First-principles data

AlGa₃P₂As₂(010) surface (Cm, monoclinic), 3.9 Å thick layer
functional: HSE06@PBE
calculated minimum direct band gap: 2.675 eV

alpha-Ga2O3 (R-3c)
functional: HSE06@PBE
calculated minimum direct band gap: 4.607 eV
experimental value: smallest direct gap = 5.32 eV (corundum)

Mo2ZrTi2N5 (C2/m)
functional: r2SCAN
mean interatomic distance between molybdenum and its 6 nearest neighbouring atoms: 2.194 Å

TiVC2 (R-3m), (10-10) surface, 4.3 Å film
functional: r2SCAN
remark: doubtful: it includes the strain energy of another functional's geometry
γ_surf: 4.08 J/m^2

indium(III) nitride (InN), slab model of the (101̄0) surface, with a thickness of about 12 Å
functional: PBEsol
calculated bandgap energy: 0.19 eV

Ge₂Si₅C(100) surface (I4̄, tetragonal), 13.2 Å thick layer
functional: HSE06@PBE
electron affinity (EA): 4.26 eV

Al₂MgN₂ (R3̄m, rhombohedral)
functional: LDA
calculated bandgap energy: 0.76 eV

Mo₂WTa₃ (Amm2, orthorhombic), neutral Ta(Mo) (8-fold site), 24 atoms/cell
functional: PBEsol
near-Fermi-level density of states (DOS, window half-width ≈ 0.4 eV): 0.715 states/eV per atom

titania (TiO₂) (Pnma, orthorhombic), (010)-oriented surface, 5.7 Å thick layer
functional: HSE06
calculated bandgap energy: 5.00 eV
experimental value: bulk TiO2 (phase not stated): band gap = 3.05 eV (at T above 800 K)

SnPtS4 (P2/m), sheet, 1 layer
functional: LDA
IP: 6.25 eV

scheelite-type hafnium germanate(001) surface, 10.6 Å thick layer
functional: PBE
avg. NN distance r_NN: 1.850 Å
slab thickness between the outermost nuclei: 9.786 Å
shortest interatomic distance: 1.794 Å

MoGeSi(010) surface (P2₁/m, monoclinic), 6.8 Å thick layer
functional: PBE
avg. NN distance r_NN: 2.515 Å
slab thickness between the outermost nuclei: 5.511 Å
shortest interatomic distance: 2.433 Å

Cd₆S₄TeSe (C222, orthorhombic)
functional: r2SCAN
highest phonon frequency at q = 0 for the cell used in the calculation: 277.0 1/cm
enthalpy of mixing ΔH_mix from the I4̄m2 end members Cd₃S₂Se and Cd₃S₂Te: 1.344 meV/atom

Zn₂BeCd₂Mg₃S₈ (Cmm2, orthorhombic)
functional: PBEsol
remark: doubtful
hole effective mass m_h* harmonically averaged over directions: 0.578 m0

Zn₄Si₃GeN₈ (P1, triclinic)
functional: PBE+D3(BJ)
remark: doubtful: it includes the strain energy of another functional's geometry
enthalpy of mixing ΔH_mix from the Pna21 end members ZnGeN₂ and ZnSiN₂: 4.500 meV/atom

LiNa₅ (P3̄m1, trigonal)
functional: PET-MAD-S 1.6 (machine-learned potential)
incompressibility: 9 GPa

HgCdS₂(112̄0) surface (P3m1, trigonal), 8.3 Å thick layer
functional: PBEsol
avg. NN distance r_NN: 2.477 Å
slab thickness between the outermost nuclei: 6.601 Å
shortest interatomic distance: 2.445 Å

perovskite KMgF3 (Pm-3m), Sb substituting for Mg, 1 in 7
functional: r2SCAN
remark: doubtful: it includes the strain energy of another functional's geometry
substitution energy: 8.45 eV

strontium stannate (SrSnO₃) (Imma, orthorhombic), neutral Sr(Sn), 30 atoms/cell
functional: PBEsol
total spin moment m_s of the cell: 2 μ_B
maximum local spin moment: 0.178 μ_B

SbI3 (P-31m), neutral Li interstitial, 24-atom cell, I-rich
functional: LDA
remark: doubtful: it includes the strain energy of another functional's geometry
energy of formation: -1.20 eV

NbZrSrBaO₆ (F4̄3m, cubic), neutral Va(Ba), 40 atoms/cell
functional: PBEsol
remark: doubtful
near-Fermi-level density of states (DOS, window half-width ≈ 0.4 eV): 0.154 states/eV per atom

CrTiC₂ (R3̄m, rhombohedral)
functional: r2SCAN
calculated bandgap energy: 0.00 eV

normal spinel magnesium orthotitanate, neutral Va(Ti), supercell size: 28 atoms, reference: pure elements
functional: LDA
remark: doubtful: it includes the strain energy of another functional's geometry
energy of formation: 16.69 eV

CsRbSiBrI5 (Imm2), (010) surface, 11.9 Å film
functional: MS2
electron affinity (EA): 4.97 eV

Ga4Al2N3P3 (Cm), C substituting for N (site 2 of 3), 11.1% C
functional: LDA
remark: doubtful
near-Fermi-level density of states (DOS, window half-width ≈ 0.4 eV): 0.088 states/eV per atom

WC-type VN (P-6m2)
functional: LDA
cell volume per atom: 8.2 Å³/atom
experimental value: VN (Fm-3m): volume = 8.79 Å³/atom (diffraction)

3R-MoSSe, two-dimensional structure, 2L
functional: r2SCAN+D3(BJ)
remark: doubtful
electron affinity (EA): 3.82 eV

TaAs2 (C2/m), (001) surface, 13.5 Å film
functional: optB88-vdW
calculated bandgap energy: 0.00 eV

Cd₂SO (P4/mmm, tetragonal)
functional: PBEsol
remark: doubtful
near-Fermi-level density of states (DOS, window half-width ≈ 0.4 eV): 0.033 states/eV per atom

Rb2CdI2Cl2 (I4/mmm)
functional: PET-MAD-S 1.6 (machine-learned potential)
E_f: -1.70 eV/atom

TiSSe, Fe(Ti) in a sheet, x_Fe = 14.3%
functional: PBEsol
remark: doubtful
IP: 6.08 eV

δ-Ni2Al3 (P-3m1)
functional: PBE
cell volume per atom: 13.9 Å³/atom